{"formula": "AsClTe", "sg": "P3m1", "case": "nanosheet, 2-layer", "xc": "HSE06+D3(BJ)", "theoretical smallest direct gap [eV]": 1.073, "harmonic mean of the directional hole effective masses [mₑ]": 0.786}
{"formula": "ordered Ga0.2Al0.8As0.2Sb0.8 (100)", "sg": "Imm2", "case": "film 4.3 angstroms in thickness", "xc": "DFT-r2SCAN", "theoretical smallest direct gap [eV]": 1.812}
{"formula": "Ba2CdP2 (100)", "sg": "Cmc21", "case": "film 4.4 angstroms in thickness", "xc": "optPBE-vdW", "theoretical smallest direct gap [eV]": 0.693}
{"formula": "Cu2SSe3SiZn", "sg": "Cm", "xc": "DFT-HSE06", "theoretical smallest direct gap [eV]": 1.779}
{"formula": "O3SnZr", "sg": "R-3", "case": "nanosheet, 3-layer", "xc": "DFT-HSE06", "theoretical smallest direct gap [eV]": 3.926}
{"formula": "Bi2CaO4", "sg": "C2/m", "xc": "DFT-r2SCAN", "theoretical smallest direct gap [eV]": 2.482}
{"formula": "In2AlAs2Sb", "sg": "I-4m2", "case": "(100) surface, 6.5 Å film", "xc": "HISS+SOC", "theoretical smallest direct gap [eV]": 1.209}
{"formula": "NaHgPS4", "sg": "I-4", "case": "(100) surface, 6.3 Å film", "xc": "DFT-HSE06", "theoretical smallest direct gap [eV]": 3.421}
{"formula": "Ag2GeMgTe4 (100)", "sg": "I-42m", "case": "film 9.5 angstroms in thickness", "xc": "DFT-PBEsol", "theoretical smallest direct gap [eV]": 0.551}
{"formula": "ordered Ba0.5Ca0.5ZnSn (11-20)", "sg": "P-3m1", "case": "film 7.0 angstroms in thickness", "xc": "DFT-HSE06", "remark": "doubtful", "theoretical smallest direct gap [eV]": 0.261}
{"formula": "InAl4N5", "sg": "I-4", "case": "(100) surface, 3.5 Å film", "xc": "HISS", "theoretical smallest direct gap [eV]": 1.987, "measured": "Al0.8In0.2N (alloy, P63mc): band gap 4.24 eV (film, along c, 300 K, spectroscopic ellipsometry)"}
{"formula": "AlP3Si (100)", "sg": "Pnma", "case": "film 11.7 angstroms in thickness", "xc": "DFT-HSE06", "remark": "doubtful: the cells may differ in a second way, such as a distortion that only some of them made, so their differences needn't come from the stated change", "theoretical smallest direct gap [eV]": 1.045}
{"formula": "AuBr4Cs5 (110)", "sg": "I4/mmm", "case": "film 14.4 angstroms in thickness", "xc": "HSE12", "theoretical smallest direct gap [eV]": 3.702}
{"formula": "RbK2Bi", "sg": "P-6m2", "case": "(11-20) surface, 15.4 Å film", "xc": "HISS+SOC", "remark": "doubtful: the gap is so narrow that the bands may be crossed or inverted", "theoretical smallest direct gap [eV]": 0.090}
{"formula": "As2BaCaZn (010)", "sg": "Cmc21", "case": "film 8.5 angstroms in thickness", "xc": "DFT-HSE06", "theoretical smallest direct gap [eV]": 0.861}
{"formula": "Cs2PbZn2S4", "sg": "C2/m", "case": "(010) surface, 6.1 Å film", "xc": "PBEsol+D3(BJ)", "theoretical smallest direct gap [eV]": 1.799}